- CuSnO2 [C2/m], -1.5% biaxial strain in the (010) plane: MACE-MPA-0+D3(BJ) (machine-learned potential) volume per atom 17.1 Å³ per atom
- Zr2SOH2Br2 [Pm], +2.4% shear strain between [100] and [010]: rev-vdW-DF2 strong-absorption edge at α = 10 × 10⁴ cm⁻¹ 2.619 eV, reflectance at 589 nm 25.40 %, RI at 589 nm 3.032, Im(ñ) at 589 nm 0.000, RI at 193 nm 1.766, Im(ñ) at 193 nm 1.923
- TiNb4N5 [C2/m]: PET-OMat-S (machine-learned potential) volume per atom 10.8 Å³ per atom
- SiC [P-4m2], +0.5% biaxial strain in the (001) plane: DFT-r2SCAN out-of-plane strain normal to (001) -0.329 %
- C8H14O4 [P1], at 1 GPa: SOGGA11 (remark: doubtful) average electron effective mass 7.74 mₑ
- TaSn2 [P6_222]: PET-OMAD-S (machine-learned potential) E_form 0.01 eV/atom
- Pb4SnS3Se2 [I4/mmm]: PET-MAD-S 1.6 (machine-learned potential) E_form -0.63 eV/atom
- Ir3Ni2 [R-3m]: PET-OMat-S (machine-learned potential) volume per atom 13.2 Å³ per atom
- ordered Zr0.5Hf0.5S1.75Se0.25 [Cm], at 2 GPa: DFT-HSE06 a 12.53 Å, lattice parameter b 7.332 Å, c 7.223 Å, mass density 5.136 g/cc, ⟨d_NN⟩ 2.540 Å, minimum distance from Hf to its nearest neighbors 2.520 Å
- TlGeSbBr6 [P312]: PET-OMAD-S (machine-learned potential) elastic modulus C44 6.95 GPa, Poisson's ratio ν_H in the Hill approximation 0.356, longitudinal wave velocity of the polycrystalline aggregate 2.189 km/s, shear sound speed (polycrystalline) 1.034 km/s, Debye temperature Θ_D from the average sound velocity 106.0 K
- BaPdRuGe2 [I-4m2], on the lattice of CaPdRuGe2: OFR2 density of electronic states g(E) within roughly 0.2 eV on either side of the Fermi level 0.453 states/eV per atom
- IrCo3Ag [R3m]: DFT-r2SCAN spin polarization near the Fermi level -65.55 %, highest spin moment of any atom 2.062 μB
- In2Ga2N3As [Pm]: PET-MAD-S 1.6 (machine-learned potential) volume per atom 17.9 Å³ per atom
- ordered Ga0.5Al0.5Te0.375Se0.125S0.5 [P3m1], -4.5% uniaxial strain along [11-20]: GLLB-SC computed E_g (direct) 1.031 eV
- E-phase TiNiSi, -1% uniaxial strain along [100]: DFT-r2SCAN a 6.070 Å, lattice parameter b 3.656 Å, c 6.980 Å, mass density 5.773 g/cc, ⟨d_NN⟩ 2.385 Å, minimum distance from Si to its nearest neighbors 2.293 Å; vs lab value: TiNiSi (Pnma): a = 6.139 Å (powder, Guinier X-ray diffraction, on the paper's own axes)
- K5PdAgO2 [P4/mmm]: DFT-r2SCAN (remark: doubtful: the gap is so narrow that the bands may be inverted) hole eff. mass (directional harmonic avg.) 2.726 mₑ
- MgGe6 [Cmcm], on the lattice of NaGe6: DFT-HSE06 computed electronic band gap 0.00 eV
- rocksaline MgWN2, +1% biaxial strain in the (0001) plane: DFT-HSE06 a 2.929 Å, c 10.51 Å, mass density 10.05 g/cc, ⟨d_NN⟩ 2.132 Å, minimum distance from Mg to its nearest neighbors 2.159 Å, first-shell Mg bond distance (max.) 2.159 Å; vs lab value: unstrained MgWN2 (P63/mmc): a = 2.911, c = 10.586 Å (laboratory powder XRD)
- Rh7Zn [Fm-3m]: r2SCAN+SOC volume per atom 13.7 Å³ per atom
- ordered Ba0.5Sr0.5ZrO3 [Amm2], +2% biaxial strain in the (100) plane, other dimensions held: DFT-PBEsol E_strain 11.93 meV atom⁻¹, direction-averaged in-plane stress σ_ip (positive for tension) 6.551 GPa
- ordered In2S2Te0.5Se0.5 [Cm]: DFT (LDA) computed electronic band gap 0.00 eV
- Ca3MoO6 [C2/m]: DFT-HSE06 volume per atom 13.1 Å³ per atom
- AgNi2InSb [P3m1]: mBEEF density of electronic states g(E) within roughly 0.2 eV on either side of the Fermi level 0.339 states/eV per atom
- SrPtH4 [Immm], +3.38% shear strain between [001] and [100]: DFT-HSE06 average electron effective mass 0.30 mₑ
- LaTiAl2O6 [P4/mmm]: SCAN density of electronic states g(E) within roughly 0.2 eV on either side of the Fermi level 0.128 states/eV per atom, spin polarization near the Fermi level 100 %, highest spin moment of any atom 1.026 μB
- ordered Ta8Al0.5Ga0.5 [C2/m], at 5 GPa: DFT-r2SCAN computed electronic band gap 0.00 eV
- Ba2PtNiSb2 [P-6m2]: MACE-MPA-0 (machine-learned potential) elastic modulus C44 21.63 GPa, Poisson's ratio ν_H in the Hill approximation 0.313, longitudinal wave velocity of the polycrystalline aggregate 3.291 km/s, shear sound speed (polycrystalline) 1.717 km/s, Debye temperature Θ_D from the average sound velocity 185.3 K
- TeSe3O8 [Pm], +2% uniaxial strain along [010], other dimensions held: PET-OMAD-S+D3(BJ) (machine-learned potential) E_strain 2.221 meV atom⁻¹, axial stress under uniaxial loading (tensile positive) 2.495 GPa
- Cs4CdSc2Cl12 [R-3m], +1.12% shear strain between [11-20] and [1-100]: DFT-HSE06 computed electronic band gap 5.02 eV
- TiPt7 [I4/mmm]: EAM (force field) lowest optical phonon frequency at Γ (imaginary shown as negative) 68.02 cm⁻¹
- Mn4CuC2As [P-6m2]: r2SCAN+rVV10 computed electronic band gap 0.00 eV
- Ag3Al5 [Cm], +2% biaxial strain in the (001) plane, other dimensions held: DFT-HSE06 density of electronic states g(E) within roughly 0.2 eV on either side of the Fermi level 0.260 states/eV per atom, E_strain 8.749 meV atom⁻¹, direction-averaged in-plane stress σ_ip (positive for tension) 3.863 GPa